Calculated properties

Calculations on KYbBr3 in No. 221 with HSE06 (remark: 4f levels left out) yield a calculated smallest direct gap of 5.362 eV and a hole mass (harmonic mean over directions) of 1.334 m_e.

With HSE06, we obtain for rhombohedral UCdO4 (+3% (0001) biaxial strain) a calculated smallest direct gap of 3.720 eV and a hole mass (harmonic mean over directions) of 2.050 m_e.

With B3LYP, we obtain for Hg2Zn3S2Se3 in No. 44 a calculated smallest direct gap of 1.099 eV.

Calculations on KAg3ZnC6N6 in P312 with HSE06 yield a calculated smallest direct gap of 3.864 eV.

Experiment gives unstrained Cu2SiS3 (Cc) a band gap of 2.56 eV (powder). With HSE12, we obtain for monoclinic Cu2SiS3 in No. 9 (+1.5% (001) biaxial strain) a calculated smallest direct gap of 2.914 eV and a hole mass (harmonic mean over directions) of 0.850 m_e.

With TPSSh, we obtain for C8H8Br4 in No. 14 a calculated smallest direct gap of 4.370 eV.

With rev-vdW-DF2, we obtain for W3Se3S2Te in No. 8 (under +6.75% shear between [100] and [010]) a calculated smallest direct gap of 1.190 eV.

With r2SCAN, we obtain for Nb9AsO25 in No. 85 (uniaxial strain ∥ [110]: +3%) a calculated smallest direct gap of 2.746 eV.

When unstrained GaP0.2As0.8 (alloy, F-43m) is measured, the band gap is 1.65 eV (300 K, direct, electroreflectance). Calculations on Ga5PAs4 in No. 44 (-1.5% (001) biaxial strain) with HSE06@PBE yield a calculated smallest direct gap of 1.589 eV.

Measurements on C30H12O4 (P-1) find an optical gap of 2.2 eV (film, UV-vis absorption onset). Calculations on C30H12O4 in P-1 (at 4 GPa) with non-SCC DFTB+LJ (tight binding) yield a calculated smallest direct gap of 1.918 eV.

Calculations on β-AgAlO2 (+1% (001) biaxial strain) with HSE06 yield a calculated smallest direct gap of 2.651 eV and a median energy of the optical transitions of 9.982 eV.

Calculations on B5AlP5As in No. 156 with HSE06 yield a calculated smallest direct gap of 2.006 eV.

With r²SCANh, we obtain for Mg2BeCd3Te6 in No. 156 (under biaxial strain of -1.5% in the (0001) plane, other dimensions fixed) a calculated smallest direct gap of 2.179 eV.

With vdW-DF3-opt2, we obtain for C5H5Br2N in Pca21 (at 1.5 GPa) a calculated smallest direct gap of 2.316 eV.

With HSEsol, we obtain for Sr2PbB3P3O15 in No. 5 (+3% [100] uniaxial strain, lateral dimensions fixed) a calculated smallest direct gap of 6.615 eV.

With vdW-DF-C09, we obtain for vacancy-ordered double perovskite Rb2SeBr6 in Fm-3m a calculated smallest direct gap of 1.503 eV.

Calculations on Au2In2S3Te in No. 5 with M06 yield a calculated smallest direct gap of 2.173 eV.

With HSE06, we obtain for Ga8P7Sb in I-42m a calculated smallest direct gap of 1.925 eV.

Calculations on Al6P4SbAs in No. 21 with GW (G₀W₀@r²SCAN) yield a calculated smallest direct gap of 1.953 eV.

Calculations on Sn2Ge3SSe4 in No. 160 (-1.2% (10-10) biaxial strain) with HSE06 yield a calculated smallest direct gap of 0.410 eV, an energy relative to the unstrained cell of 1.521 meV/atom and a mean in-plane stress, positive in tension of -0.777 GPa.

Experimentally, unstrained ZrS3 (ZrSe3 type, P21/m) has a smallest direct gap of 2.57 eV (single crystal, E perpendicular to b, optical absorption). Calculations on ZrS3 in No. 11 (uniaxial strain ∥ [001]: -1.5%) with SCAN0 yield a calculated smallest direct gap of 3.004 eV.

Calculations on BaCu2O2 in No. 141 (+3% (110) biaxial strain) with TASK yield a calculated smallest direct gap of 2.243 eV.

Calculations on KMg4As3 in No. 123 with PBEsol yield a calculated smallest direct gap of 1.094 eV.

In experiments on MgMoO4 (C2/m), the band gap is 4.97 eV (single crystal, optical absorption edge). With PBEsol0, we obtain for β-MgMoO4 a calculated smallest direct gap of 6.127 eV.

Calculations on MgS in No. 156 with GW (G₀W₀@r²SCAN) yield a calculated smallest direct gap of 5.342 eV.

Experimentally, Ga2O3 (β, C2/m) has a smallest direct gap of 4.9 eV (ARPES). Calculations on Ga2O3 in Pnma with EV93 yield a calculated smallest direct gap of 2.091 eV.

With HSE06, we obtain for Be3Cd3SeTe5 in No. 156 (constrained to the Be3Zn3SeTe5 lattice) a calculated smallest direct gap of 1.750 eV and a hole mass (harmonic mean over directions) of 0.413 m_e.

With HSE06, we obtain for LiLa2AgO2Te2 in No. 115 a calculated smallest direct gap of 2.949 eV.

With HSE06, we obtain for ZnPtO3 in No. 65 a calculated smallest direct gap of 2.136 eV and a median energy of the optical transitions of 6.768 eV.

Calculations on Al2SSe2 in No. 109 (at p = 4 GPa) with r2SCAN yield a calculated smallest direct gap of 2.806 eV.

With AK13, we obtain for NOClF4 in I4cm (at 1 GPa) a calculated smallest direct gap of 2.126 eV.

Calculations on MgCd2Te3 in No. 5 (under +4.5% shear between [100] and [010]) with HSE06 yield a calculated smallest direct gap of 1.580 eV.